GaAlNP(11-20) surface (No. 156), t_film = 7.1 Å
functional: hybrid DFT (HSE06)
ionization potential: 5.9 eV

ScBi2FeO6 (R3), Cl substituting for O (site 1 of 2), 16.7% Cl
functional: DFT (r2SCAN)
remark: not the ground state
total spin moment m_s of the cell: 4 μ_B
maximum atom-resolved spin moment: 3.295 μ_B

LiLa2TaO6 (No. 14)
functional: DFT (PBEsol)
unit-cell parameter a: 5.584 Å
b-axis length: 5.759 Å
cell parameter along the c axis: 9.645 Å
D_calc: 7.339 g/cm^3
mean nearest-neighbour distance: 2.079 Å
cell angle beta (conventional cell): 125.0 °
experiment: a = 5.621, b = 5.776 Å (powder X-ray diffraction, on the paper's own axes)

MoSeTe (No. 186), nanosheet, 3L
functional: optB86b-vdW
remark: doubtful
CBM depth below vacuum: 5.4 eV

Ti2InC MAX phase, neutral V_C, 32 atoms per supercell
functional: DFT (PBEsol)
electronic density of states near the Fermi level (within about 0.4 eV): 0.474 states/eV per atom

Ni2Cu5(100) surface (No. 12), t_film = 7.9 Å
functional: DFT (PBE)
remark: doubtful
electronic density of states near the Fermi level (within about 0.2 eV): 0.715 states/eV per atom

CsCNO (No. 62)
functional: HSE06@PBE
calculated band-gap energy: 5.9 eV

CrPI (No. 160), nanosheet, 4L
functional: DFT (PBE)
net magnetization: 0.7 Bohr magnetons per atom

Al2B3N4P (No. 8), neutral V_N (next to 2 B), 30-atom host supercell, chemical potentials taken from the elemental phases
functional: DFT (PBEsol)
formation energy E_f: 4.5 eV

CoZnTe2(10-10) surface (No. 164), t_film = 10.9 Å
functional: DFT (PBEsol)
surface energy γ: 0.4 J m⁻²

tetragonal CuZr2
functional: DFT (PBEsol)
electronic density of states near the Fermi level (within about 0.2 eV): 0.619 states/eV per atom
Fermi-surface average of v_F: 4.089 10⁵ m/s

AgBiPCl (No. 160), nanosheet, 2L
functional: r2SCAN+D3(BJ)
remark: doubtful
work function Φ: 3.4 eV

24R-SiC (R3m), In substituting for Si (site 7 of 8), 12.5% In
functional: DFT (PBE)
unit-cell parameter a: 3.128 Å
cell parameter along the c axis: 63.14 Å
average bond length at the dopant site (4 nearest neighbors): 2.189 Å
volumetric strain based on volume per atom: 6.163 %

BiSbSe2Te (No. 12), nanosheet, 2L
functional: PBE+D3(BJ)
mean nearest-neighbour distance: 2.882 Å
geometric thickness (center to center of the outermost atoms): 16.91 Å
average spacing between adjacent layers: 9.653 Å

K4Mg4Sb3As (No. 107)
functional: DFT (LDA)
average electron effective mass: 0.14 m₀

barium hydride chloride(100) surface (No. 129), t_film = 6.6 Å
functional: DFT (PBE)
CBM depth below vacuum: 1.4 eV

Mg2GaAl3O8 (No. 166), neutral Ga_Mg, 28-atom host supercell, chemical potentials taken from the elemental phases
functional: SevenNet-0 (machine-learned potential)
formation energy E_f: 3.6 eV

NaNO2 (Imm2), (110) surface, 11.9 Å film
functional: PET-MAD-S 1.6 (machine-learned potential)
surface energy γ: 0.2 J m⁻²

Ba2HfZrO6 (P4/mmm), K substituting for Ba, 12.5% K
functional: revPBE
remark: doubtful: the moment doesn't fit the electron count, so bands are partly filled on this k-mesh
total spin moment m_s of the cell: 0.525 μ_B
maximum atom-resolved spin moment: 0.033 μ_B

GeSiO4 (No. 13)
functional: HSE03
calculated lowest direct bandgap: 4.467 eV

Ni2Cu3(10-11) surface (No. 166), t_film = 4.3 Å
functional: DFT (r2SCAN)
work function Φ: 4.7 eV

4H-Ge (P63/mmc)
functional: PET-MAD-S 1.6+D3(BJ) (machine-learned potential)
volume per atom: 23 Å^3/atom
experiment: Ge (Fd-3m): volume 22.64 Å³/atom (298 K, diffraction)

Pt3TeSSe4(010) surface (No. 8), t_film = 5.7 Å
functional: DFT (LDA)
work function Φ: 5.6 eV

HfZrGe2O8 (P2)
functional: DFT (r2SCAN)
remark: doubtful
hole effective mass m_h* harmonically averaged over directions: 2.769 m₀